DFT results

Compound; Space group; Case; Functional; Formation energy from the elements [eV/atom]; experiment
tetragonal ReWF₈; P4/mmm; -; HSE; -2.2; -
orthorhombic AlAgCs₂C₆; Pmm2; -; r²SCAN; 0.3; -
monoclinic UO₂(O₂)·4H₂O; C2/c; -; r²SCAN; -1.5; formation enthalpy = -2394.8 kJ/mol for UO4(H2O)4 (single crystal, 298.15 K)
monoclinic Pt₂Ca₂Si; C2/c; -; r²SCAN; -1.1; -
VW4S8Cl2; P-3m1; -; r2SCAN+rVV10; -1.1; -
triclinic Fe₃Ag₂Cl₁₃; P1; -; r2SCAN+rVV10; -0.9; -
monoclinic SnCaO₂F₂; P2₁/c; -; r2SCAN+rVV10; -2.9; -
cubic SnSc₃; Pm-3m; -; r²SCAN; -0.5; -
tetragonal Ni₄O₅; I4/m; -; r²SCAN; -1.0; -
rhombohedral MnBaCl₆; R-3; -; GGA-PBE; -1.5; -
triclinic ordered ReTe₁.₅S₀.₅; P-1; -; r2SCAN+rVV10; -0.3; -
LaIrBN; P4/nmm; -; GGA-PBE; -1.1; -
KRh2SiP; Pnma; -; r2SCAN+rVV10; -0.7; -
trigonal Cr₅CoO₉; P-3; -; r2SCAN+U; -2.2; -
tetragonal Ga₃Ru₂; I4/mmm; ISPIN = 1; r²SCAN; -0.3; -
cubic YOCl; P2₁3; -; r2SCAN+rVV10; -3.4; YOCl (P4/nmm): formation enthalpy = -1020 kJ/mol (powder, 298 K, oxide melt drop solution calorimetry)
tetragonal Ti₂B; I4/mcm; -; GGA-PBE; -0.4; -
ZrNi3; P63/mmc; -; r²SCAN; -0.4; -
hexagonal W₄Co₃N₈; P6₃/mmc; -; r²SCAN; -0.3; -
cubic K₂SeBr₆; Fm-3m; -; r2SCAN+rVV10; -1.0; -
hexagonal Cr₂RbAsSe₂; P-6m2; -; r2SCAN+rVV10; -0.9; -
GdNiAs; P63/mmc; -; r²SCAN; -1.1; -
trigonal Pt₂TlSe₃; P-3m1; -; HSE; -0.6; -
orthorhombic ZrCuCsSe₃; Cmcm; -; r2SCAN+rVV10; -1.3; -